| compound | theory | Voigt–Reuss–Hill shear modulus [GPa] | E_VRH [GPa] | C11 [GPa] | C12 [GPa] | C44 [GPa] | isotropic Poisson ratio (VRH) | measured |
|---|---|---|---|---|---|---|---|---|
| cubic ZrN | PET-MAD-S 1.6 (machine-learned potential) | 132.2 | 327.6 | 477.9 | 75.14 | 99.06 | 0.239 | shear modulus = 160 GPa, Young's modulus = 510 GPa (fcc), C11 = 471 GPa (rock salt), C12 = 88 GPa (295 K, neutron scattering), C44 = 138 GPa (295 K, neutron scattering), Poisson's ratio = 0.25 |